Calculated properties

Calculations on Ca₅Bi₂Se₂S₆ (space group P3̄m1) with r2SCAN+rVV10 yield an E_form of -1.80 eV/atom. With r2SCAN meta-GGA, we obtain for MgZnSi2As4 (space group I-4) a crystal density of 4.12 g/cm^3, an energy above the convex hull of competing phases of 14 meV/atom and an E_coh of 3.34 eV/atom. Calculations on a (001)-oriented surface of HgIn₂Te₂ (space group P2₁/m) (different surface termination) with r2SCAN meta-GGA yield an E_vac − EF of 4.30 eV. Calculations on ZrTi2Bi (space group P42/mmc) with r2SCAN meta-GGA yield an E_form of -0.17 eV/atom. With r2SCAN meta-GGA, we obtain for Er₃ZrN₄ (space group Cmmm) a shear elastic modulus of 156 GPa and an elastic modulus (E) of 373 GPa. With PBEsol+Gutzwiller, we obtain for Ti₄MoC₄ (space group I4/m) (bands: pbesol) a Gutzwiller mass enhancement m*/m of 1.05, a γ per f.u. (Gutzwiller) of 9.4 mJ/(mol K²) and a √⟨m_z²⟩ on the most magnetic site (DFT+Gutzwiller) of 1.70 μ_B. Experiment gives BaSi2 (Pnma) a bulk modulus of 27.9 GPa. With r2SCAN meta-GGA, we obtain for orthorhombic BaSi₂ a B0 of 34 GPa. With spin-polarised G0W0 from r2SCAN, we obtain for NiMnF₆ (space group R3̄) (start: r²SCAN) an energy separation from the CBM up to the lowest empty d state in one-shot GW on r2SCAN of 0.00 eV. Calculations on walstromite (BaCa₂Si₃O₉) with r2SCAN+rVV10 yield an E_form of -3.33 eV/atom. Calculations on Mn₂FeCr₃O₈ (space group R3̄m) with r2SCAN+U yield a net magnetization per magnetic atom after relaxation of the spin directions of 0.00 μ_B. Experiment gives Ni2Si (Pbnm, Pnma) a bulk modulus of 147 GPa (third-order Birch-Murnaghan fit to 75 GPa, X-ray diffraction). Calculations on theta-Ni2Si (space group P63/mmc) with r2SCAN meta-GGA yield a B0 of 228 GPa. With r2SCAN+D4, we obtain for a (111̄)-oriented surface of C₁₈S₂F₁₀ (space group P1̄) a γ_surf of 0.09 J/m^2.